A15 Ta was studied in DFT (r2SCAN), where its volume equals 18 Å³ per atom. Experiment gives Ta (P-421m) a volume of 18.41 Å³/atom (diffraction).

Within r2SCAN+rVV10, double perovskite Ca2LuO6Ta is found to have a volume of 13 Å³ per atom.

B2CsGaO5 [Fdd2] was studied in r2SCAN+rVV10, where its volume equals 16 Å³ per atom.

Within DFT-PBE, La2MgPd2 [P4/mbm] is found to have a volume of 25 Å³ per atom.